Simulation summary

[PET-OMat-S (machine-learned potential)] LaNiZn (P-62m): formation energy = -0.41 eV per atom
[PBEsol] trigonal PbSi5C4Ge2 (P3m1, No. 156): volume = 15.0 Å³ per atom
[PBE] SnSi4C2Ge3 (Cm), +2% uniaxial strain along [001]: lattice constant a = 12.41 Å, lattice constant b = 3.577 Å, lattice constant c = 9.152 Å, density = 4.455 g/cm³, mean distance to the nearest neighbour = 2.117 Å, shortest distance from Sn to its first shell of neighbours = 2.251 Å
[optB86b-vdW] Mg5S2Se3 (I-4m2): formation energy = -1.39 eV per atom
[rev-vdW-DF2] cubic hafnium ditelluride (HfTe2) (Pa-3, No. 205): shear modulus (Hill average) = 27.15 GPa, Young's modulus (Hill average) = 72.08 GPa, energy relative to the octahedral (1T) structure = 289.1 meV/atom, Poisson's ratio (Hill average) = 0.327, longitudinal speed of sound in a polycrystal = 3.602 km/s, transverse speed of sound in a polycrystal = 1.825 km/s
[PBE] orthorhombic lead metastannate (PbSnO3) (Amm2, No. 38), biaxial ε∥ = +1.5%, (010) plane: volume = 14.5 Å³ per atom [experiment: unstrained PbSnO3 (Fd-3m): volume = 15.39 Å³/atom (diffraction)]
[PBE] alpha-cristobalite silica (P4_12_12, No. 92): density = 2.174 g/cm³, mean distance to the nearest neighbour = 1.625 Å, lattice constant a = 5.084 Å, lattice constant c = 7.101 Å, shortest distance from Si to another atom = 1.625 Å [experiment: density = 2.26 g/cm³ (cristobalite, X-ray density, phase in fly ash sintered at 1200 C, X-ray diffraction), a = 4.97, c = 6.93 Å (low cristobalite)]
[MACE-MPA-0 (machine-learned potential)] tetragonal Ga3SbS4 (I4/mmm, No. 139), biaxial ε∥ = -4.5%, (001) plane: energy relative to the unstrained cell = 41.22 meV/atom, mean in-plane stress, positive in tension = -7.498 GPa